DFT results

According to r2SCAN, half-Heusler MgAgSb has a density of states within about 0.4 eV of the Fermi level of 0.117 states/eV per atom and a highest zone-centre vibration of the computed cell of 187.5 cm⁻¹. According to LDA, NiGaP (F$\bar{4}$3m) has a bulk modulus of 153 GPa. According to HSE06, CaSnSeTe (Pmm2) has a density of 4.981 g/cm³, a mean distance to the nearest neighbour of 2.986 Å, a lattice constant a of 4.358 Å, a lattice constant b of 6.221 Å, a lattice constant c of 4.493 Å and a mean distance from the Ca site to its 6 nearest neighbours of 3.124 Å. According to rev-vdW-DF2, LaNiPtGa (R3m) has a computed band gap of 0.00 eV. At the HSEsol level, Cs$_{2}$SrMnI$_{6}$ (Fm$\bar{3}$m) shows a bulk modulus of 19 GPa. At the PBEsol level, PbGe$_{3}$C$_{2}$ (P3m1) (pressure: 5 GPa) shows a lowest optical phonon at the zone centre (negative if imaginary) of 56.81 cm⁻¹. According to r2SCAN, Hf2ZrVN4 (Pmmm) has a density of 10.27 g/cm³, a mean distance to the nearest neighbour of 2.215 Å, a lattice constant a of 3.189 Å, a lattice constant b of 4.483 Å, a lattice constant c of 6.279 Å and a mean distance from the V site to its 6 nearest neighbours of 2.217 Å. At the PET-OMat-S (machine-learned potential) level, Bi$_{2}$O$_{2}$S (P$\bar{3}$m1) (-1% isotropic strain within the (0001) plane) shows an energy relative to the unstrained cell of 1.574 meV/atom and a mean in-plane stress, positive in tension of -1.379 GPa. According to PBEsol, Ba$_{3}$Sc$_{2}$ZrO$_{9}$ (P$\bar{3}$m1) ((11$\bar{2}$0) plane strained biaxially by +4.5%, remaining dimensions unchanged) has a lowest optical phonon at the zone centre (negative if imaginary) of 54.09 cm⁻¹. According to r2SCAN, WTa$_{2}$S$_{5}$Te (Cm) (remark: doubtful: it includes the strain energy of another functional's geometry) has an energy of formation of -0.97 eV/atom. According to r2SCAN, Na$_{2}$GeSeTe (P2$_{1}$/m) (remark: without LO-TO splitting) has a top optical phonon of 264 cm-1. At the PBEsol level, AlB2-type MgB$_{2}$ shows a lowest optical phonon at the zone centre (negative if imaginary) of 340.6 cm⁻¹. According to PBEsol, MgInZn2 (Cmmm) has a density of states within about 0.2 eV of the Fermi level of 0.319 states/eV per atom, a mean Fermi velocity of 12.84 10⁵ m/s, a shear modulus (Hill average) of 16.74 GPa, a Young's modulus (Hill average) of 45.71 GPa, a Drude plasma energy (mean over directions) of 9.650 eV and a resistivity times mean free path, ρλ (mean over directions) of 7.440 10⁻¹⁶ Ω m². According to r2SCAN, SrAg$_{2}$Au (R3m) has a density of 8.441 g/cm³, a mean distance to the nearest neighbour of 2.876 Å, a lattice constant a of 4.698 Å, a lattice constant c of 15.45 Å and a mean distance from the Au site to its 10 nearest neighbours of 3.054 Å. At the HSE06 level, FeNiSb (P$\bar{6}$2m) (remark: not the ground state) shows a computed band gap of 0.00 eV. At the GFN1-xTB (tight binding) level, Sn7Ge6Si3 (Pm) shows a volume of 27.4 Å³/atom. At the PBEsol level, Ba$_{2}$Sn$_{3}$O$_{8}$ (C2/m) (-0.75% isotropic strain within the (001) plane) shows a computed smallest direct gap of 2.794 eV. In the lab, unstrained BaBiO3 (R-3) shows a volume of 16.52 Å³/atom (diffraction). At the PET-MAD-S 1.6 (machine-learned potential) level, rhombohedral BaBiO$_{3}$ (R$\bar{3}$) (+1.5% isotropic strain within the (11$\bar{2}$0) plane) shows a volume of 16.7 Å³/atom. According to PET-OMAD-S (machine-learned potential), CsZn2GaSe4 (I222) has a volume of 29.5 Å³/atom. At the r2SCAN level, BaSrFe$_{2}$Rh$_{2}$P$_{4}$ (C222) shows a density of 6.054 g/cm³, a mean distance to the nearest neighbour of 2.475 Å, a lattice constant a of 5.469 Å, a lattice constant b of 12.22 Å, a lattice constant c of 5.469 Å and a mean distance from Ba to its 22 nearest neighbours of 3.608 Å. At the HSE06 level, Mg$_{3}$Pd$_{2}$In (P4/mmm) shows a density of states within about 0.2 eV of the Fermi level of 0.291 states/eV per atom. At the LDA level, BaPtS (P63/mmc) shows a density of states within about 0.2 eV of the Fermi level of 0.150 states/eV per atom. According to LDA (VWN), ScIrCoGa (F$\bar{4}$3m) has a density of states within about 0.2 eV of the Fermi level of 0.296 states/eV per atom and a mean Fermi velocity of 3.130 10⁵ m/s. At the r2SCAN level, ScInN$_{2}$ (Pmmn) (pressure: 4 GPa) shows a volume of 11.8 Å³/atom.